Calculated properties

Within HSE06, the gadolinium vanadium oxide GdVO4 (#141) (-0.75% biaxial strain in the (100) plane) is found to have a magnetic moment of 1.17 μB/atom.
the iron palladium selenide FePdSe4 (#12) (spins parallel) was studied in rev-vdW-DF2, where its magnetic moment equals 0.20 μB/atom.
PuSb (P4/mmm) was studied in WC, where its magnetic moment equals 2.90 μB/atom. Measurements on PuSb (Fm-3m) find a net moment of 0.335 μB/atom (by magnetisation measurements).
Within r2SCAN, the manganese cobalt indium nitride Mn2CoInN (#123) is found to have a magnetic moment of 1.40 μB/atom.
Within PBEsol+SOC, MnFe2Al3 (Cmmm) is found to have a magnetic moment of 0.53 μB/atom.
Within r2SCAN, the Cr-Fe-Al compound Cr3FeAl4 (#123) (remark: not the ground state) is found to have a magnetic moment of 1.31 μB/atom.
Within r2SCAN, the Pd-Ni-Bi compound Pd6NiBi (#123) (remark: doubtful: the run may have ended in a false, metastable or unconverged electronic or spin state) is found to have a magnetic moment of 0.25 μB/atom.
Within WC, SrFeAlSe4 (P4/nbm) (at 1 GPa) is found to have a magnetic moment of 0.65 μB/atom.
Within HSE06, the iron cobalt platinum nitride FeCo2PtN (#123) (at 3 GPa) is found to have a magnetic moment of 1.40 μB/atom.
Within HISS, the gadolinium cobalt lead silicide GdCoPbSi2 (#42) is found to have a magnetic moment of 1.40 μB/atom.
Within r2SCAN, orthorhombic CaVO3 (Pnma) (at 2 GPa) is found to have a magnetic moment of 0.20 μB/atom.
Ce3Pt4Ge2Si2 (#71) (at 6 GPa) was studied in HSE06 (remark: doubtful: the cells may be in different spin or electronic states, so their differences needn't come from the stated change), where its magnetic moment equals 0.28 μB/atom.
TaMn2Ga (P4/mmm) was studied in PBEsol, where its magnetic moment equals 0.53 μB/atom.
Within r2SCAN, the Hf-Pd-Fe-Ga compound HfPdFeGa (#216) (remark: not the ground state) is found to have a magnetic moment of 0.34 μB/atom.
Within LDA, the barium nickel indium oxide BaNi4InO7 (#216) (spins tetrahedral) is found to have a magnetic moment of 0.00 μB/atom.
Within HSE12s, the Mn-Fe-Pt-Pd compound MnFe4Pt3Pd4 (#47) (+4.5% shear strain between [100] and [010]) (remark: not the ground state) is found to have a magnetic moment of 1.70 μB/atom.
Within HSE06, magnetite (Fe3O4) (#227) is found to have a magnetic moment of 0.57 μB/atom. Experimentally, it has a saturation moment per atom of 0.586 μB (magnetite, 0 K).
the Ta-Mn-Cu-Pt compound Ta2MnCuPt12 (#139) (+1% biaxial strain in the (001) plane, other dimensions held) was studied in r2SCAN, where its magnetic moment equals 0.31 μB/atom.
Within HSE06, the silver nickel iodide AgNiI4 (#5) (+4.5% shear strain between [010] and [100]) is found to have a magnetic moment of 0.00 μB/atom.
Cr2ZrTi2CO4 (Imm2) was studied in r2SCAN (remark: doubtful), where its magnetic moment equals 0.63 μB/atom.
Within r2SCAN, the Mn-Co-Ga compound Mn3CoGa4 (#123) (+2% biaxial strain in the (110) plane) is found to have a magnetic moment of 1.02 μB/atom.
Within LDA, the Mn-Ru-Cu-Ga compound MnRu4CuGa2 (#123) is found to have a magnetic moment of 0.28 μB/atom.
Within GAM, the cobalt germanide Co5Ge3 (#65) is found to have a magnetic moment of 0.18 μB/atom.
RbCrSe2 (R-3m) (spins 90° spiral) was studied in PBEsol, where its magnetic moment equals 0.00 μB/atom.